Calculated properties

Crystal & Symmetry & System & Theory & Remark & Highest zone-center phonon frequency [cm-1] & measured \\
\hline
zinc-blende magnesium selenide & - & -1.5% biaxial strain in the (001) plane & r2SCAN & without LO-TO splitting & 281 & - \\
1T-vanadium disulfide & #164 & +3.38% shear strain between [11-20] and [0001] & HSE06+D3(BJ) & without LO-TO splitting & 443 & unstrained VS2 (P-3m1): highest zone-centre phonon = 390 cm⁻¹ (powder, 5 K, far-infrared absorption in a CsI pellet) \\
Sn2Ge2SSe3 & Pm & +3% biaxial strain in the (001) plane & rVV10 & without LO-TO splitting & 239 & - \\
AgAuZr$_{4}$ & #123 & - & MACE-MPA-0 (machine-learned potential) & without LO-TO splitting & 200 & - \\
AgTi$_{4}$ & #139 & +4.5% shear strain between [100] and [001] & HSE06 & without LO-TO splitting & 275 & - \\
B$_{3}$RbS$_{5}$ & #1 & on the lattice of KB3S5 & PBEsol & without LO-TO splitting & 963 & - \\
MgAu4Sn & F-43m & - & LDA & without LO-TO splitting & 262 & - \\
SSc$_{2}$Se$_{3}$Y$_{2}$ & #6 & -3% biaxial strain in the (001) plane & r2SCAN & without LO-TO splitting & 333 & - \\
B-tantala & - & at 6 GPa & r2SCAN & without LO-TO splitting & 972 & - \\
RhV & #51 & - & PBEsol & without LO-TO splitting & 257 & - \\
monoclinic ordered In$_{0.5}$Ga$_{0.25}$Al$_{0.25}$P & Pm, monoclinic & -3% uniaxial strain along [010] & PBEsol & without LO-TO splitting & 422 & - \\
HgMg$_{2}$S$_{5}$Zn$_{2}$ & #160 & on the lattice of Mg2HgZn2Se5 & r2SCAN & without LO-TO splitting & 331 & - \\
Cs4BaSr3Bi4 & I-42m & -1.6% biaxial strain in the (001) plane & HSE06 & without LO-TO splitting & 135 & - \\
AgMo$_{2}$Pt & #25 & - & SevenNet-0 (machine-learned potential) & without LO-TO splitting & 181 & - \\
Cd$_{3}$Se$_{4}$Zn & #121 & - & optPBE-vdW & without LO-TO splitting & 191 & - \\
As$_{4}$In$_{5}$Sb & #82 & - & PET-OMat-S (machine-learned potential) & without LO-TO splitting & 206 & - \\
GeZn$_{5}$ & #12 & on the lattice of Pd5Ge & PET-OMat-S (machine-learned potential) & without LO-TO splitting & 185 & - \\
BiCa$_{2}$Sb$_{2}$ & #71 & +2.4% biaxial strain in the (100) plane & PET-MAD-S 1.6 (machine-learned potential) & without LO-TO splitting & 167 & - \\
CdIn2SiO6 & R-3 & - & r2SCAN & without LO-TO splitting & 737 & - \\
AgBSe$_{2}$ & #9 & at 2 GPa & PET-MAD-S 1.6 (machine-learned potential) & without LO-TO splitting & 830 & - \\
CsCuSe & #63 & -1.2% uniaxial strain along [100] & LDA & without LO-TO splitting & 348 & - \\
F$_{5}$GeSb & #15 & - & PBEsol & without LO-TO splitting & 471 & - \\
CdHg$_{5}$Se$_{2}$Te$_{4}$ & #8 & at 3 GPa & r2SCAN & without LO-TO splitting & 182 & - \\
HfSSe & #156 & -0.8% biaxial strain in the (0001) plane & rVV10 & without LO-TO splitting & 313 & - \\